Computed values

crystal & space group & system & functional & remark & result & experiment \\
\hline
Ta$_{2}$O$_{5}$ & Pmmn, no. 59 & under uniaxial strain of -3% in the [010] direction & PET-OMAD-S (machine-learned potential) & - & atomic volume 13.6 Å3/atom & unstrained Ta2O5 (Pmmm): volume 12.73 Å³/atom (diffraction) \\
Cd$_{4}$Te$_{3}$Se & Amm2, no. 38 & - & RS-DDH & - & calculated minimum direct band gap 1.411 eV & - \\
In5GaS8 & I-4 & +2% uniaxial strain along [110] & DFT-HSE06 & - & density of states within about 0.4 eV of the Fermi energy 0.227 states/eV per atom; ΔE vs. the undeformed cell 2.011 meV/atom; axial stress under uniaxial loading (tensile positive) 1.210 GPa & - \\
Sn3Ge8Pb & P3m1 & -2.25% biaxial strain in the (11-20) plane & rev-vdW-DF2 & - & atomic volume 28.0 Å3/atom & - \\
beta-cristobalite-type GeO2 & I-42d & - & DFT-HSE06 & - & atomic volume 16.6 Å3/atom & GeO2 (P42/mnm): volume 9.26 Å³/atom (diffraction) \\
Co2CuAl2 & Cm & - & DFT-PBEsol & - & cell length a 4.582 Å; length of lattice vector b 2.644 Å; c-axis lattice parameter 9.975 Å; theoretical density 6.548 g/cm^3; mean distance to the closest neighbouring atom 2.462 Å; avg. distance from Cu to its 12 NNs 2.598 Å & - \\
SrTiF$_{5}$ & C2/c, no. 15 & - & r2SCAN+rVV10 & - & largest atomic spin magnetic moment 0.756 μB & - \\
YScCu$_{2}$O$_{2}$Te$_{2}$ & P4mm, no. 99 & - & DFT-r2SCAN & - & atomic volume 17.7 Å3/atom & - \\
Sc$_{5}$Al$_{3}$N$_{8}$ & Immm, no. 71 & - & DFT-PBEsol & - & atomic volume 10.2 Å3/atom & - \\
Si$_{7}$C & P-4m2, no. 115 & -1.6% biaxial strain parallel to (110) & DFT-r2SCAN & - & atomic volume 17.0 Å3/atom & - \\
Sr$_{2}$SH$_{2}$ & I4/mmm, no. 139 & - & DFT-PBEsol & - & calculated band-gap energy 2.52 eV & - \\
InAl5N6 & R3 & - & DFT-r2SCAN & - & shear modulus (VRH average) 115.6 GPa; Hill-averaged Young's modulus 290.3 GPa; elastic tensor component C$_{11}$ 369.8 GPa; elastic tensor component C$_{12}$ 133.0 GPa; elastic tensor component C$_{13}$ 104.2 GPa & - \\
half-Heusler TiCoSb & F-43m & +2.4% biaxial strain in the (001) plane & DFT-PBEsol & without LO-TO splitting & highest-frequency Γ mode without LO–TO splitting 263 cm^-1 & unstrained TiCoSb (half-Heusler, F-43m): highest zone-centre phonon 264 cm⁻¹ (300 K, Raman spectroscopy) \\
MgCdZnO$_{3}$ & Imm2, no. 44 & - & DFT-r2SCAN & without LO-TO splitting & highest-frequency Γ mode without LO–TO splitting 567 cm^-1 & - \\
Na$_{2}$HgTe$_{2}$ & I4/mmm, no. 139 & - & DFT (LDA) & - & heat of formation -0.49 eV atom⁻¹ & - \\
ScPtPd2 & P4/mmm & at 15 GPa & mBEEF & - & atomic volume 14.4 Å3/atom & - \\